First-principles data

| Crystal | Symmetry | Case | Functional | Remark | Result | experiment |
|---|---|---|---|---|---|---|
| La2Si3O9 | P6_3/m | neutral O self-interstitial, 28-atom cell | DFT (PBE) | - | calculated widest gap near the Fermi level 4.412 eV; calculated gap between filled and empty levels 4.412 eV | - |
| SnGeSe2 | Pmc21 | sheet, 1 layer | rev-vdW-DF2 | - | calculated smallest direct gap 1.192 eV | - |
| TiNiSi2 | Pmmm | - | DFT-LDA | - | density of states within about 0.4 eV of the Fermi level 0.507 states/eV per atom | - |
| In2GaAlO6 | P-6m2 | neutral Al-on-In antisite, 30-atom cell, from the pure elements | DFT (PBEsol) | - | formation energy -3.0 eV | - |
| Hf2CSi | Imm2 | (100)-oriented surface, 9.3 Å film | DFT (PBEsol) | - | calculated band gap 0.0 eV | - |
| Bi4Se3Te3 | Cm | neutral Se monovacancy (site 1 of 3), 30-atom cell, from the pure elements | PET-MAD-S 1.6+D3(BJ) (machine-learned potential) | - | formation energy 2.2 eV | - |
| SrZrO2 | R3m | (11-20)-oriented surface, 5.5 Å film | HSE06 hybrid DFT | - | calculated smallest direct gap 0.298 eV | - |
| Hg3S2Te | P3m1 | neutral Hg-on-Te antisite, 24-atom cell, from the pure elements | DFT (PBE) | doubtful: it includes the strain energy of another functional's geometry | formation energy 1.2 eV | - |
| InAl2P3 | P3m1 | neutral In-on-P antisite (next to 3 Al and 1 In), 24-atom cell, from the pure elements | SevenNet-0 (machine-learned potential) | - | formation energy 2.5 eV | - |
| paraguanajuatite (Bi2Se3) | - | freestanding sheet, 1 layer | HSE06@PBE | - | electron affinity 4.8 eV | - |
| GaInPSb | R3m | (11-20)-oriented surface, 6.4 Å film | DFT (PBEsol) | - | calculated smallest direct gap 0.532 eV | - |
| TaNbC2 | P-3m1 | substitutional Hf impurity at the Nb site, 1 in 8 | DFT (PBE) | - | substitution energy -0.5 eV | - |
| α-LiGaO2 | R-3m | (11-20) surface, 4.4 Å film | DFT (PBEsol) | - | mean distance to the nearest neighbour 1.896 Å; distance between the film's outermost nuclei 2.899 Å; shortest distance between two atoms 1.808 Å | - |
| SrI2 | Pnma | (100)-oriented surface, 12.6 Å film | PBE+D3 | - | calculated band gap 3.9 eV | - |
| ZnGeCSe | R3m | (11-20) surface, 5.3 Å film | DFT (PBE) | - | electron affinity 4.3 eV | - |
| Fe3CoB2 | Fmm2 | - | r2SCAN meta-GGA | - | net magnetic moment 1.4 μB/atom | - |
| AuCu3-type YSn3 | - | (111)-oriented surface, 5.4 Å film | DFT-LDA | - | surface energy 0.7 J/m2 | - |
| MgGeO2 | P2_1/m | - | HSE06@PBE | - | calculated band gap 3.3 eV | - |
| H2NiO2 | P-3m1 | sheet, 3 layers | HSE06 hybrid DFT | - | net magnetic moment 0.4 μB/atom | - |
| Sn6GeSi5 | P1 | neutral Si monovacancy (site 1 of 5), 24-atom cell, from the pure elements | PET-OMAD-S (machine-learned potential) | - | formation energy 1.0 eV | - |
| PbFCl-type BaFI | - | - | PBE+D3(BJ) | doubtful: it includes the strain energy of another functional's geometry | formation energy -3.1 eV/atom | - |
| Hf2GeSiO8 | I-4 | neutral Hf monovacancy (site 2 of 2), 24-atom cell, from the pure elements | MACE-MPA-0 (machine-learned potential) | - | formation energy 16.8 eV | - |
| CoPtAl2 | P4/mmm | substitutional Cu impurity at the Co site, 1 in 8 | DFT (PBEsol) | - | density of states within about 0.4 eV of the Fermi level 0.442 states/eV per atom; spin polarisation near the Fermi level -3.26 %; net spin moment of the cell 4.098 μB; largest spin moment on one atom 0.753 μB | - |
| Co3Si2 | P-6m2 | (11-20)-oriented surface, 3.8 Å film | DFT (PBEsol) | - | mean distance to the nearest neighbour 2.279 Å; distance between the film's outermost nuclei 2.259 Å; shortest distance between two atoms 2.279 Å | - |
| rock-salt SnP | - | substitutional Al impurity at the Sn site, 1 in 16 | r2SCAN meta-GGA | - | lattice constant a 5.523 Å; mean distance from the doped site to its 6 nearest neighbours 2.639 Å; change in volume per atom -1.494 % | - |
| CdHg3I2Br6 | Pmm2 | - | PBE+D3(BJ) | - | calculated band gap 1.2 eV | - |
| Cd2MgZnS3Te | Pm | - | HSE06+D3(BJ) | - | calculated widest gap near the Fermi level 2.067 eV; calculated gap between filled and empty levels 2.067 eV | - |
| CdZnSe2 | Cm | (010)-oriented surface, 6.2 Å film | DFT (PBE) | - | calculated smallest direct gap 1.966 eV | bulk CdZnSe2 (alloy, F-43m): band gap 2.1 eV (experimental value quoted from Adachi's 2009 compilation) |
| Ti2Ta2NbVC6 | Amm2 | neutral C monovacancy (site 5 of 6), 24-atom cell | r2SCAN meta-GGA | - | mean outward shift of the defect site's first shell of neighbours 0.122 Å; largest shift of a host atom 0.227 Å | - |
| cubic CdTe | - | - | PBE+D3(BJ) | - | calculated smallest direct gap 0.613 eV | band gap 1.47 eV (zinc blende, 298 K) |
| RuCuAl4 | I422 | (100) surface, 8.9 Å film | rev-vdW-DF2 | doubtful: it includes the strain energy of another functional's geometry | surface energy 1.8 J/m2 | - |
| α-HGaO2 | Pnma | - | DFT-LDA | doubtful: it includes the strain energy of another functional's geometry | formation energy -1.9 eV/atom | formation enthalpy -705.1 kJ/mol (powder, from solubility measurements and heat-capacity entropy) |